Computed values

1. V2Pb (space group I4/mmm, tetragonal): PBEsol min. optical phonon freq. at Γ (imag. as negative) 144.8 cm⁻¹
2. Ge4Se3Te (space group R3m): PBEsol atomic volume 26 Å³ per atom
3. Ta2Mo2S7Te (space group P3m1, trigonal): rev-vdW-DF2 density of electronic states g(E) within roughly 0.4 eV on either side of the Fermi level 0.372 states/eV per atom
4. palladium diselenide (PdSe2) (space group Pa-3, cubic), +1.8% shear deformation between [110] and [001]: PBEsol+D3(BJ)-ATM theoretical band-gap energy 0.0 eV; vs measured: unstrained PdSe2 (layered pentagonal, Pbca): band gap 0.5 eV (optical transmission and reflection)
5. Sn7S5Se2 (space group C2/m), on the lattice of Pb7S5Se2: PBEsol theoretical band-gap energy 0.0 eV
6. K4Au2PBi (space group Amm2, orthorhombic), ε_[100] = -1%, uniaxial: HSE06 atomic volume 33 Å³ per atom
7. MgMn5Se6 (space group P-62m, hexagonal): HSE06 net magnetization 2.1 μB/atom
8. C6H2F4O2 (space group P21/c, monoclinic), external pressure of 1 GPa: HSE06+D3 unit-cell parameter a 6.498 Å, b-axis lattice constant 4.591 Å, unit cell dimension c 9.995 Å, ρ 2.145 g cm⁻³, average distance from each atom to its closest neighbor 1.240 Å, minimum first-shell distance around C 1.338 Å
9. Re3FeCo4 (space group I4/mmm, tetragonal): r2SCAN (remark: doubtful) E_form 0.2 eV/atom
10. chalcopyrite magnesium silicon diphosphide, -4.5% strain along [110], no Poisson relaxation: r2SCAN conduction-band effective mass 0.34 m_e
11. TaVCo (space group P4/nbm, tetragonal): r2SCAN atomic volume 14 Å³ per atom
12. Ag2ZnSiO4 (space group Pc, monoclinic), (010) in-plane biaxial strain of +1.5%, no out-of-plane cell relaxation: PBEsol strain energy 4.489 meV per atom, mean in-plane stress σ∥ (positive = tensile) 3.993 GPa
13. h-boron nitride (space group P63/mmc, hexagonal), (0001) biaxial strain, ε = -3%: LDA strain energy 62.93 meV per atom, mean in-plane stress σ∥ (positive = tensile) -40.60 GPa
14. Ni4Sn (space group R-3m, rhombohedral): HSE06 (remark: doubtful) E_form 0.3 eV/atom
15. C3H7NO2Se (space group P212121, orthorhombic): LDA theoretical band-gap energy 4.1 eV
16. Li2PbSnS2Se2 (space group P-421m, tetragonal): PET-OMat-S (machine-learned potential) E_form -0.8 eV/atom
17. Pb2FeMoO6 (space group Fm-3m, cubic), constrained to the Ba2FeMoO6 lattice: LAK (remark: doubtful) theoretical band-gap energy 0.0 eV
18. half-Heusler YNiBi, (001) in-plane biaxial strain of +2%, no out-of-plane cell relaxation: HSEsol theoretical band-gap energy 0.2 eV
19. NaHCl2 (space group Pnnm, orthorhombic), ε_[010] = +1.5%, uniaxial: vdW-DF-cx conduction-band effective mass 0.43 m_e
20. boron subarsenide (B6As), +2.25% shear deformation between [0001] and [11-20]: LDA (remark: doubtful) harmonic mean of the directional hole effective masses 0.782 m_e
21. ScTiTaO6 (space group P-31c, trigonal): TPSS E_form -3.1 eV/atom
22. AuAlTiSe4 (space group I-4): PBEsol atomic volume 24 Å³ per atom
23. α-CW2 (space group P-3m1, trigonal): MS0 atomic volume 12 Å³ per atom
24. Hf4TiS5Se5 (space group P3m1, trigonal), (0001) biaxial strain, ε = -1%: r²SCAN+D3(BJ) strain energy 2.389 meV per atom, mean in-plane stress σ∥ (positive = tensile) -1.672 GPa
25. Ge8SiC7 (space group P3m1, trigonal): rev-vdW-DF2 theoretical band-gap energy 0.0 eV
26. KErO2 (space group R-3m, rhombohedral): PBEsol (remark: doubtful: the cells may be in different spin or electronic states, so their differences needn't come from the stated change) max. atomic spin moment ms 2.808 Bohr magnetons
27. ZnHg6Te7 (space group R3m, rhombohedral): PET-OMAD-S (machine-learned potential) E_form -0.2 eV/atom
28. PuAl3 (space group Pm-3m, cubic): r²SCAN+SOC (remark: not the ground state; doubtful) net magnetization 1.3 μB/atom
29. AgPbOBr (space group P4/nmm, tetragonal), external pressure of 3 GPa: HSE06 theoretical smallest valence-to-conduction band gap at the same k-point 1.436 eV
30. In2Ga3P5 (space group Cm, monoclinic), ε_[010] = -2.4%, uniaxial: HSE06 (remark: doubtful: the k-mesh, or the interpolation on it, may be too coarse) theoretical smallest valence-to-conduction band gap at the same k-point 1.976 eV; vs measured: Ga0.6In0.4P (alloy, F-43m): optical gap 1.85 eV (continuous film 3-3.5 nm thick on GaP(111), made by In ion implantation and annealing, optical absorption edge extrapolation)
31. C6H11Cl3O2 (space group P21/c, monoclinic): DD-RSH-CAM theoretical band-gap energy 9.9 eV
32. TiMoMn4 (space group F-43m, cubic): HSE06 density of electronic states g(E) within roughly 0.2 eV on either side of the Fermi level 0.690 states/eV per atom